Compound, Space group, Case, measured, Functional, Remark, Result
TiNbRh6Pb4, "Cmmm, #65", -, -, r²SCAN, -, density 12.46 g/cm³; mean distance to the nearest neighbour 2.761 Å; lattice constant a 6.971 Å; lattice constant c 3.129 Å; mean distance from the Pb site to its 14 nearest neighbours 3.082 Å
Cu3VSe4, Imm2, -, -, r²SCAN, -, lattice constant a 7.701 Å; lattice constant b 7.900 Å; lattice constant c 10.99 Å; density 5.539 g/cm³; mean distance to the nearest neighbour 2.362 Å; shortest distance from Cu to another atom 2.362 Å
HgSnBi2, "I-42d, #122", -, -, HSE06, -, density of states within about 0.2 eV of the Fermi level 0.079 states/eV per atom
WOCl4 (tungsten oxytetrachloride), "I4, #79", -, -, optB88-vdW, -, calculated band gap 1.71 eV
tellurite (tellurium dioxide), -, -1.6% uniaxial strain parallel to [001], unstrained TeO2 (Pbca): optical gap = 3.7 eV (optical absorption), DD-r2SCANH, -, calculated band gap 4.06 eV
HfTaS2Se2, "C2/m, #12", -0.75% isotropic strain within the (100) plane, -, HSE06+D3(BJ), -, density of states within about 0.2 eV of the Fermi level 0.254 states/eV per atom
Mn3Fe3Pt2Ni2, "P4mm, #99", -, -, PBEsol, -, density of states within about 0.2 eV of the Fermi level 0.803 states/eV per atom; spin polarisation near the Fermi level -3.70 %; largest spin moment on one atom 3.519 μB
KLiZnTe2, "I-4m2, #119", -, -, EV93, doubtful, hole mass (harmonic mean over directions) 0.731 m_e
Ge5S2Se2Te, "R3m, #160", -, -, PBEsol, doubtful: it relaxed to a cell whose proportions differ from the given one's by over 8%, volume 21.6 Å³ per atom
LuWO4, C2/c, -, -, PBEsol, -, volume 11.6 Å³ per atom
In8Pb3, "C2/m, #12", -, -, r²SCAN, "doubtful: the k-mesh, or the interpolation on it, may be too coarse", lattice constant a 10.48 Å; lattice constant b 4.957 Å; lattice constant c 12.19 Å; β of the conventional cell 105.1 °
Na3Sc3Ga2N6, P-6, +1.6% biaxial strain in the (0001) plane, -, r²SCAN, -, strain normal to the (0001) plane -0.721 %
HgZn3S3Te, "R3m, #160", -, -, PBEsol, -, formation energy -0.50 eV per atom
C3Si2, "Imma, #74", -, -, SCAN+rVV10, -, volume 9.6 Å³ per atom
SrMg5Ge2O, "Cm, #8", in the unit cell of SrMg5Sn2O, -, r²SCAN, -, density of states within about 0.2 eV of the Fermi level 0.229 states/eV per atom
AuAsO2, "C2/m, #12", -, -, PBEsol, -, electron effective mass 0.38 electron masses
InGa2AlSb4, "Fmm2, #42", -, -, PBEsol, doubtful: the gap is so narrow that the bands may be crossed or inverted, calculated band gap 0.12 eV
LaBi4ScO9, "Cm, #8", -, -, r²SCAN, doubtful: it includes the strain energy of another functional's geometry, formation energy -2.02 eV per atom
Ag2CuAsSe4, Ama2, -, -, PET-MAD-S 1.6 (machine-learned potential), -, shear modulus (Hill average) 9.12 GPa; Young's modulus (Hill average) 25.37 GPa; highest zone-centre vibration of the computed cell 232.8 cm⁻¹; energy relative to the I-4 order 69.70 meV/atom; Poisson's ratio (Hill average) 0.392; longitudinal speed of sound in a polycrystal 2.957 km/s
TiCr2AlC2, P63/mmc, at 10 GPa, "TiCr2AlC2 (P63/mmc) at ambient pressure: density = 5.04 g/cm³ (ceramic); TiCr2AlC2 (P63/mmc) at ambient pressure: a = 2.926, c = 17.867 Å (295 K, powder X-ray diffraction)", PBEsol, -, lattice constant a 2.830 Å; lattice constant c 17.44 Å; density 5.571 g/cm³; mean distance to the nearest neighbour 2.069 Å; shortest distance from Al to its first shell of neighbours 2.599 Å; longest distance from Al to its first shell of neighbours 2.830 Å
CuAl, "Pm-3m, #221", -, -, PBEsol, without LO-TO splitting, highest zone-center phonon 257 cm⁻¹
In4BNP4, R3m, -, -, PBEsol, -, volume 20.4 Å³ per atom
Pb4CdS5, "Immm, #71", -, -, PET-OMat-S (machine-learned potential), without LO-TO splitting, highest zone-center phonon 239 cm⁻¹
MnZr3O, "Cmcm, #63", -, -, TM, -, density of states within about 0.2 eV of the Fermi level 0.651 states/eV per atom
GeSn5C2, "Pm, #6", -, -, PBEsol, -, formation energy 0.49 eV per atom
SrMgAl4, "P6/mmm, #191", in the unit cell of SrMgGa4, -, PBEsol, -, calculated band gap 0.00 eV
Zr3Ta3In2, "I4mm, #107", -, -, HSE06, -, volume 20.6 Å³ per atom
Y3InS6, "Cmc2_1, #36", -2.25% uniaxial strain parallel to [100], -, PBEsol, doubtful, hole mass (harmonic mean over directions) 0.578 m_e
Pb2MgSi2O7, P-421m, on the lattice of Ca2MgSi2O7, -, PBEsol, -, calculated band gap 2.56 eV
BaCaTaNbO6, "F-43m, #216", "+3% uniaxial deformation along [001], cell otherwise fixed", -, HSE06, -, calculated band gap 0.00 eV
LiAgCrO4, "I-4, #82", -, -, r²SCAN, -, calculated band gap 1.64 eV
C2H6N10S2, P-1, -, -, AK13, -, calculated band gap 2.72 eV